First-principles data

ZrRuNiAl (F-43m) by DFT (LDA) -> V/N 14.3 A^3/atom
cubic thoria, 9 GPa by HSE06+BSE (remark: doubtful) -> lowest direct exciton binding energy 0.499 eV, real part of the complex refractive index at 589 nm with excitonic effects 2.193; vs lab value: ThO2 (fluorite, Fm-3m) at ambient pressure: refractive index 2.18 (single crystal, at 390 nm, 300 K, spectroscopic ellipsometry)
TaMo3Ni2 (Fmm2) by hybrid DFT (HSE06) -> computed band gap 0.00 eV
Mg4CdZnO6 (P-3m1), uniaxial strain ∥ [0001]: -0.8% by DFT (r2SCAN) -> cell parameter a 3.038 Å, lattice parameter c 14.90 Å, density 5.171 g cm⁻³, avg. NN distance rNN 2.125 Å, smallest first-neighbour distance of cadmium 2.320 Å, maximum distance from Cd to its first-shell neighbors 2.320 Å
KRbNa2Se2 (P4mm) by DFT (r2SCAN) (remark: doubtful) -> directional harmonic mean hole mass ⟨1/mh*⟩⁻¹ 1.339 mₑ
Ag2InSn3 (Fmm2) by TPSS (remark: doubtful: it includes the strain energy of another functional's geometry) -> excess enthalpy over a mechanical mixture of I4/mcm AgIn2 and I4/mcm AgSn2 0.920 meV/atom
K2Cs2SSe (P4mm) by B1WC -> computed minimum vertical band gap 2.714 eV, median of the energy distribution of optical transitions 6.202 eV
rock-salt SrO (Fm-3m), +1.5% uniaxial strain along [001] by DFT (PBEsol) -> lowest zone-center optical phonon frequency (negative if imaginary) 167.5 cm-1
Ag10InSn (C2/m), ε_biax = -3% in the (001) plane by DFT (r2SCAN) (remark: without LO-TO splitting) -> highest phonon wavenumber at q = 0 (without LO–TO splitting) 163 cm-1
cubic BAs (F-43m), +2.25% shear strain between [110] and [001] by r2SCAN+rVV10 -> strain energy per atom 3.416 meV/atom, tangential stress 3.562 GPa
Sc4InGaN2 (P-6m2) by optB86b-vdW -> V/N 16.3 A^3/atom
scandium aluminate (R3c) by mBJ -> computed minimum vertical band gap 5.949 eV
Ag2GeTe2O (Cmc2_1) by r2SCAN+rVV10 (remark: doubtful: the gap is so narrow that the bands may be inverted) -> average electron effective mass 0.41 mₑ
LiNi2Au9 (P-3m1) by MACE-MPA-0 (machine-learned potential) (remark: without LO-TO splitting) -> highest phonon wavenumber at q = 0 (without LO–TO splitting) 266 cm-1
HfZrSe3Te (P3m1), uniaxial strain ∥ [1-100]: -1.5% by r2SCAN+D3(BJ) -> cell parameter a 3.772 Å, lattice parameter c 12.77 Å, density 6.633 g cm⁻³, avg. NN distance rNN 2.701 Å, smallest first-neighbour distance of selenium 2.658 Å, maximum distance from Se to its first-shell neighbors 2.681 Å
wurtzite indium phosphide, uniaxial strain ∥ [1-100]: +0.75% by GFN1-xTB (tight binding) -> V/N 26.8 A^3/atom; vs lab value: unstrained InP (F-43m): volume 25.41 Å³/atom (diffraction)